First-principles data

Formula  Symmetry  Case  Theory  Remark  Result  measured
Mn2Cu3  I4/mmm  +0.5% [100] uniaxial strain  PBEsol  -  c-axis lattice parameter 13.66 Å; theoretical density 8.128 g/cc; mean nearest-neighbor separation 2.511 Å; minimum first-shell distance around Mn 2.516 Å; largest Mn–ligand distance in the first coordination shell 3.013 Å; mean lateral strain ε_lat -0.251 %  -
defect chalcopyrite cadmium gallium selenide  I-4  (110) biaxial strain, ε = +0.75%  r2SCAN  -  c-axis lattice parameter 10.89 Å; theoretical density 5.109 g/cc; mean nearest-neighbor separation 2.459 Å; minimum first-shell distance around Cd 2.661 Å; largest Cd–ligand distance in the first coordination shell 2.668 Å; strain perpendicular to the (110) plane -0.505 %  unstrained CdGa2Se4 (I-4): a = 5.743, c = 10.756 Å (structure refinement); unstrained CdGa2Se4 (defect chalcopyrite, I-4): density 5.32 g/cm³
ordered In0.5Ga0.5As0.5Sb0.5  P3m1  (10-10) biaxial strain, ε = -0.8%  LDA  -  c-axis lattice parameter 7.005 Å; theoretical density 5.794 g/cc; mean nearest-neighbor separation 2.569 Å; minimum first-shell distance around In 2.590 Å; largest In–ligand distance in the first coordination shell 2.696 Å; strain perpendicular to the (10-10) plane 0.686 %  -
ZrSiC2  P63mc  -1% biaxial strain in the (10-10) plane  PBEsol  -  c-axis lattice parameter 10.72 Å; theoretical density 4.560 g/cc; mean nearest-neighbor separation 1.941 Å; minimum first-shell distance around Si 1.847 Å; largest Si–ligand distance in the first coordination shell 2.013 Å; strain perpendicular to the (10-10) plane 0.833 %  -
Pb2FeTaO6  P4/mmm  +2% biaxial strain in the (100) plane  PBE  -  c-axis lattice parameter 8.412 Å; theoretical density 9.204 g/cc; mean nearest-neighbor separation 2.135 Å; minimum first-shell distance around O 1.970 Å; largest O–ligand distance in the first coordination shell 2.191 Å; strain perpendicular to the (100) plane -1.187 %  -
AuIn3  I4/mmm  -  PBEsol  doubtful  c-axis lattice parameter 9.052 Å  -
ordered PbZr0.5Ti0.5O3  P4mm  -  PBE  doubtful  c-axis lattice parameter 4.430 Å  -
NaTi2CAs  P4mm  -3.6% [100] uniaxial strain  PBEsol  -  c-axis lattice parameter 5.908 Å; theoretical density 3.619 g/cc; mean nearest-neighbor separation 2.239 Å; minimum first-shell distance around C 2.035 Å; largest C–ligand distance in the first coordination shell 2.103 Å; mean lateral strain ε_lat 1.423 %  -
CaLiSi  P4/nmm  -  PBEsol  doubtful  c-axis lattice parameter 7.737 Å  -
ordered In0.6Ga0.4P  I-4m2  +2.4% [100] uniaxial strain  PBE  -  c-axis lattice parameter 28.67 Å; theoretical density 4.346 g/cc; mean nearest-neighbor separation 2.494 Å; minimum first-shell distance around P 2.424 Å; largest P–ligand distance in the first coordination shell 2.576 Å; mean lateral strain ε_lat -0.591 %  -
K3SbTe4  R3c  -1.6% uniaxial strain along [11-20]  PBE  -  c-axis lattice parameter 14.90 Å; theoretical density 3.836 g/cc; mean nearest-neighbor separation 3.052 Å; minimum first-shell distance around Te 2.767 Å; largest Te–ligand distance in the first coordination shell 2.775 Å; mean lateral strain ε_lat 0.660 %  -
orthorhombic tridymite (silica)  C2221  +3% [010] uniaxial strain  PBEsol  doubtful  c-axis lattice parameter 8.244 Å; mean lateral strain ε_lat -0.450 %  SiO2 (C2221): a = 5.034, b = 8.755, c = 8.212 Å (diffraction, on the paper's own axes)
RuFe2Pd  P4/mmm  (100) biaxial strain, ε = -0.75%  PBEsol  not the ground state  c-axis lattice parameter 5.840 Å; theoretical density 10.22 g/cc; mean nearest-neighbor separation 2.543 Å; minimum first-shell distance around Fe 2.522 Å; largest Fe–ligand distance in the first coordination shell 3.071 Å; strain perpendicular to the (100) plane 1.289 %  -
NbTi2MoS8  P-6m2  +0.8% [11-20] uniaxial strain  PBE+D3(BJ)  -  c-axis lattice parameter 23.47 Å; theoretical density 4.133 g/cc; mean nearest-neighbor separation 2.425 Å; minimum first-shell distance around Nb 2.454 Å; largest Nb–ligand distance in the first coordination shell 2.460 Å; mean lateral strain ε_lat -0.205 %  -
ordered NaTa0.5Nb0.5O3  P4/mmm  -4.5% [100] uniaxial strain  PBEsol  -  c-axis lattice parameter 7.944 Å; theoretical density 5.808 g/cc; mean nearest-neighbor separation 2.092 Å; minimum first-shell distance around Nb 1.884 Å; largest Nb–ligand distance in the first coordination shell 1.986 Å; mean lateral strain ε_lat 0.659 %  -
Cu3In2AlO6  P-3m1  (10-10) biaxial strain, ε = -0.5%  PBEsol  -  c-axis lattice parameter 17.25 Å; theoretical density 6.083 g/cc; mean nearest-neighbor separation 1.895 Å; minimum first-shell distance around O 1.825 Å; largest O–ligand distance in the first coordination shell 2.031 Å; strain perpendicular to the (10-10) plane 0.548 %  -